DFT results

We ran mBEEF on Sn3Si6C [Imm2] (+1% biaxial strain in the (001) plane) (remark: doubtful: the k-mesh, or the interpolation on it, may be too coarse) and found that its DOS within ~0.2 eV of E_F is 0.136 states/eV per atom. When ZrTa5C4 [P3m1] is calculated with MS1, the formation energy from the elements is -0.33 eV per atom. When rhombohedral Pb₅SnZnS₇ [R3m] is calculated with r²SCAN, the formation energy from the elements is -0.59 eV per atom. When CrMnPd6 [P4/mmm] is calculated with LDA, the net magnetization is 0.80 Bohr magnetons per atom. When cubic RbSrRhF₆ [F4̄3m] is calculated with PET-MAD-S 1.6 (machine-learned potential), the lowest optical phonon frequency at Γ (imaginary shown as negative) is -92.38 1/cm. We ran OFR2 on cubic NbPt₇ [Fm3̄m] (remark: doubtful: it includes the strain energy of another functional's geometry) and found that its formation energy from the elements is -0.30 eV per atom. Measurements on CuCNS (rhombohedral beta-CuCNS, R3m) find a smallest direct gap of 3.84 eV (film, UV-vis absorption). We ran r²SCAN on β-CuCNS [R3m] (ε_[112̄0] = +1.6%, uniaxial) and found that its calculated E_g^dir is 2.785 eV. When orthorhombic Ta₆W₅Mo [Immm] is calculated with MACE-MPA-0 (machine-learned potential) (remark: without LO-TO splitting), the highest optical phonon frequency at Γ is 198 1/cm. In experiments on CaSiN2 (orthorhombic, Pbca), the optical gap is 4.16 eV (approximate value, diffuse reflection spectrum). We ran WC on tetragonal calcium silicon nitride (CaSiN₂) [I4̄2d] and found that its calculated electronic band gap is 4.00 eV. We ran rVV10 on C18H10Cl2O2S2 [P-1] (at 0.5 GPa) (remark: doubtful) and found that its average electron effective mass is 4.84 m_e. We ran HSE03 on Mn2Co2Pd2GaAl [P-4m2] and found that its atomic volume is 13.9 Å³/atom. When tetragonal Nb₅Se₄ [I4/m] ([001]–[100] shear strain: +1.5%) is calculated with rev-vdW-DF2, the DOS within ~0.2 eV of E_F is 0.570 states/eV per atom. When Ca2Pd3As [R-3m] is calculated with TM (remark: doubtful: it includes the strain energy of another functional's geometry), the formation energy from the elements is -0.73 eV per atom. When cubic MnRuFeAl [F4̄3m] is calculated with RPA@PBEsol (remark: not the ground state; doubtful: it includes the strain energy of another functional's geometry), the formation energy from the elements is -0.27 eV per atom. When monoclinic V₂MnSn₅Si [C2] is calculated with PBEsol, the DOS within ~0.2 eV of E_F is 0.564 states/eV per atom, the electron spin polarization in an energy window around E_F is -37.62 % and the maximum local spin moment is 2.515 μ_B. We ran HSE06 on tetragonal PuRh₂Si₂ [I4/mmm] (+3% biaxial strain in (100), no Poisson relaxation) (remark: not the ground state) and found that its net magnetization is 1.08 Bohr magnetons per atom.